Computed values

| Crystal | Space group | Case | Functional | Remark | Result | experiment |
|---|---|---|---|---|---|---|
| Cd<sub>4</sub>Se<sub>2</sub>STe | Cmmm | - | r²SCAN | doubtful | min. optical phonon freq. at Γ (imag. as negative) -33.20 cm⁻¹ | - |
| L21 TiCo<sub>2</sub>Al | - | biaxially strained by +1.2% in the (001) plane | r²SCAN | - | electronic density of states near the Fermi level (within about 0.2 eV) 0.301 states/eV per atom; Fermi-surface average of v<sub>F</sub> 4.349 10⁵ m/s; degree of spin polarisation around E<sub>F</sub> 98.27 %; maximum site-projected spin moment 0.832 Bohr magnetons; strain energy E<sub>s</sub> 3.832 meV atom⁻¹; mean in-plane stress σ<sub>∥</sub> (positive = tensile) 3.933 GPa | unstrained TiCo2Al (Fm-3m): ordered moment 0.35 μB (for Co) |